| Crystal | Space group | Case | measured | Functional | Remark | Calculated band gap [eV] |
|---|---|---|---|---|---|---|
| orthorhombic ordered Hf0.5Zr0.5O2 | Cmmm | - | - | HSE06 | - | 5.35 |
| SrZn2PAs | P3m1 | - | - | HSE06@PBE | - | 1.34 |
| trigonal Ru2NiGe2Si | P3m1 | at 9 GPa | - | PBEsol | - | 0.00 |
| rhombohedral CsGeI3 (cesium germanium iodide) | R3m | - | band gap = 1.6 eV | HSEsol | - | 0.65 |
| hexagonal Zn3TlPAs2 | P-6m2 | -1% biaxial strain in the (0001) plane | - | r²SCAN | - | 0.00 |
| monoclinic ordered Ge0.5Si0.5O2 | C2 | -1.5% uniaxial strain along [001] | - | HSE06@PBE | - | 6.03 |
| fcc titanium | - | -3% biaxial strain in the (110) plane | unstrained Ti (hexagonal): band gap = 0 eV (a metal, no gap) | PBE | - | 0.00 |
| tetragonal RbSr3AsSe2 | P4/mmm | -1% biaxial strain in the (001) plane | - | AM05 | - | 0.00 |
| hexagonal Ag2GaAlO4 | P-6m2 | +1.6% biaxial strain in the (10-10) plane | - | LDA | - | 0.70 |
| HfZr2TiS8 | Amm2 | - | - | vdW-DF | doubtful: it relaxed to a cell whose proportions differ from the given one's by over 8% | 0.78 |
| rhombohedral Na3H6AsO7 | R3 | - | - | PBE0 | - | 6.42 |
| Li4ScNbN4 | P2/m | on the lattice of Li4YNbN4 | - | r²SCAN | - | 1.24 |
| hcp Zn | P63/mmc | -2% uniaxial strain along [0001] | unstrained Zn (P63/mmc): band gap = 0 eV (a metal, no gap) | PBEsol | - | 0.00 |
| monoclinic AlB4N4P | Cm | at 5 GPa | - | LDA | doubtful: the gap is so narrow that the bands may be crossed or inverted | 0.14 |
| antifluorite dimagnesium carbide | - | -3.6% uniaxial strain along [001] | - | PBE0@PBE | - | 1.87 |
| orthorhombic Ba2In2O5 (barium indate) | Ima2 | +0.5% uniaxial strain along [001] | Ba2In2O5 (Ima2): optical gap = 2.94 eV (at an unstated temperature, by diffuse reflectance spectroscopy, on a polycrystal) | PBE+D3(BJ) | - | 0.98 |
| rhombohedral InAlO3 | R3 | - | - | HSE06@PBE | - | 4.23 |
| orthorhombic ordered Zr0.2Ti0.8N | Immm | - | - | AM05 | - | 0.00 |
| B2 GaNi | - | - | - | revPBE | - | 0.00 |
| CuF2 | P42/mnm | - | - | HSE06 | - | 0.00 |
| tetragonal BaO2 (barium peroxide) | I4/mmm | on the lattice of SrO2 | - | HSE06 | - | 4.12 |
| cubic sodium tungstate | - | at 20 GPa | - | HSE06@PBE | - | 7.07 |
| B2NP | Pmm2 | at 1.5 GPa | - | GFN1-xTB (tight binding) | doubtful | 0.65 |
| orthorhombic ordered GaAs0.5Sb0.5 | Pmc21 | +1% uniaxial strain along [100] | unstrained GaAs0.5Sb0.5 (alloy, F-43m): band gap = 0.81 eV | PBE | - | 0.00 |
| tetragonal SrBaZr2O6 | P4/mmm | +1.5% uniaxial strain along [100] | - | PBE0@PBE | - | 5.75 |
| WMoS2Te2 | - | sheet | - | r²SCAN | - | 1.30 |
| hexagonal HgS (mercury sulfide) | P63mc | started as P63mc (form 1) | HgS (phase not stated): band gap = 2.0 eV (pigment vermilion) | PBE | - | 0.00 |
| ferroelectric orthorhombic zirconia | - | - | ZrO2 (P21/c): band gap = 5.5 eV | PBE0@PBE | - | 6.63 |
| tetragonal Sr2SnGeF8 | P4mm | - | - | LDA | - | 3.63 |
| tetragonal ordered Na0.5Li0.5Cl | P4/mmm | -3% biaxial strain in the (001) plane | - | WC | - | 5.55 |
| rhombohedral CsAsF6 (cesium hexafluoroarsenate) | R-3 | on the lattice of RbAsF6 | - | HSE06 | - | 7.93 |
| monoclinic GaAl2BAs4 | Cm | - | - | PBE+D3 | - | 0.15 |